Computed values

[PBE] BaSiN₂ in Cmce: volume = 15.8 Å³/atom; vs measured: volume = 15.09 Å³/atom (150 K, diffraction)
[HSE06@PBE] low cristobalite (SiO₂), (001) face, 7.0 Å film: computed band gap = 5.48 eV; vs measured: bulk SiO2 (phase not stated): band gap = 9.0 eV (indirect)